Pd1 Zn5 [P2/m, monoclinic] was studied in r2SCAN+SOC, where its volume equals 13.9 Å³/atom. Within rVV10, Sc3BiSe4Te2 [Cm] is found to have a mean electron mass of 0.68 m_e. Li5 P1 S1 [P4/mmm, tetragonal] (+0.8% uniaxial strain along [001]) was studied in HSE06, where its calculated smallest direct gap equals 2.892 eV. Ag4 Sc1 Y1 [C2/m, monoclinic] was studied in r²SCAN, where its lowest optical phonon at the zone centre (negative if imaginary) equals 76.39 cm⁻¹. K2AgRhH6 [P-3m1] was studied in GGA-PBEsol (remark: doubtful), where its hole mass (harmonic mean over directions) equals 1.124 m_e. Within HSE12, Al1 La2 Si1 [Amm2, orthorhombic] is found to have a calculated band gap of 0.00 eV. K2 Se3 Sn1 [P-1, triclinic] (-1.5% biaxial strain in the (001) plane) was studied in r²SCAN, where its longest distance from Se to its first shell of neighbours equals 2.622 Å and its strain normal to the (001) plane equals 1.355 %. Experimentally, InP (P63mc) has a band gap of 1.42 eV (nanostructure, 300 K, photoluminescence). wurtzite InP [P63mc, hexagonal] (-2.4% biaxial strain in the (11-20) plane) was studied in LDA, where its calculated smallest direct gap equals 0.523 eV. Within LDA, In1 N3 Sc2 [I-4m2, tetragonal] is found to have a volume of 14.3 Å³/atom. C1 N2 Zr3 [Immm, orthorhombic] was studied in BEEF-vdW, where its energy of formation equals -1.48 eV/atom. Within MS0, Cd1 O6 Pb1 Te1 [P312, trigonal] is found to have a calculated band gap of 0.90 eV. Al1 In1 N3 Sc1 [C2/m, monoclinic] was studied in MACE-MPA-0 (machine-learned potential), where its shear modulus (Hill average) equals 118.8 GPa, its Young's modulus (Hill average) equals 296.9 GPa, its highest zone-centre vibration of the computed cell equals 612.4 cm⁻¹, its Poisson's ratio (Hill average) equals 0.249, its longitudinal speed of sound in a polycrystal equals 7.864 km/s and its transverse speed of sound in a polycrystal equals 4.545 km/s. Within HSE06, Al3InSi2O10 [Pnn2] (on the lattice of Al3GaSi2O10) is found to have a calculated band gap of 6.15 eV. Within LDA, In3Al2P3As2 [R3m] (at 3 GPa) is found to have a volume of 23.0 Å³/atom. Within GGA-PBEsol, NaZnCdAlSe3S [P1] is found to have an energy of formation of -0.82 eV/atom. Within SevenNet-0 (machine-learned potential), NiRhCo8 [P4/m] is found to have a bulk modulus of 191 GPa.